Computed values

Formula & Space group & Case & Method & CBM depth below vacuum [eV] & experimental value \\
\hline
CdS & P6$_3$/mmc, no. 194 & (10$\bar{1}$0)-oriented surface, 9.9 Å thick film & LDA & 5.27 & CdS (P63mc): electron affinity = 4.8 eV (single crystal, photoemission) \\
chalcopyrite AgGaS$_2$ & - & (110)-oriented surface, 4.1 Å thick film & r2SCAN & 3.62 & - \\